Computed values

formula & space group & case & functional & V/N [A^3/atom] & expt. \\
\hline
AlB2-type titanium diboride & - & without spin polarization & DFT (r2SCAN) & 9 & TiB2 (P6/mmm): volume = 8.59 Å³/atom (diffraction) \\
AgNbS2 & P63/mmc & - & DFT (r2SCAN) & 18 & - \\
BaIrGe₂As & I4mm & - & DFT (r2SCAN) & 21 & - \\
Eu₃(OH)F₅ & Cm & - & DFT (r2SCAN) & 15 & - \\
NaMnGa₂O₅ & P-1 & - & r2SCAN+U & 13 & - \\
Cs₂V₅O₁₃ & I4mm & - & r2SCAN+U & 18 & - \\
CrHSeS & Imma & - & DFT (PBE) & 17 & - \\
cesium silver bismuth chloride double perovskite & Fm-3m & - & DFT (r2SCAN) & 32 & volume = 31.43 Å³/atom (293 K, diffraction) \\
Tl₃SbS₃ & R3m & - & r2SCAN+rVV10 & 28 & - \\
CdGaAlTe4 & I-4 & - & r2SCAN+rVV10 & 32 & - \\
BaBeSiO4 & Cm & - & DFT (r2SCAN) & 14 & - \\
BaFe₂As₂ (Ba122) & I4/mmm & - & DFT (r2SCAN) & 22 & volume = 20.43 Å³/atom (293 K, diffraction) \\